With DFT (PBE), we obtain for wurtzite CdSe (space group P6$_3$mc) a lowest ω$_{opt}$(Γ) (< 0 if imaginary) of 35.13 cm-1.
Calculations on CoTi (space group Pm-3m) (on the lattice of CoFe) with MACE-MPA-0 (machine-learned potential) yield a G$_{VRH}$ of 39.69 GPa, a Young's modulus E in the Hill approximation of 112.9 GPa, a C11 of 256.4 GPa, a C12 of 233.2 GPa, a C44 of 84.53 GPa and a polycrystalline Poisson's ratio ν (Hill average) of 0.422. When unstrained CoTi (Pm-3m) is measured, the shear modulus is 54 GPa, the Young's modulus is 143 GPa, the C11 is 203 GPa (rectangular parallelepiped resonance), the C12 is 129 GPa (rectangular parallelepiped resonance) and the C44 is 68 GPa (rectangular parallelepiped resonance).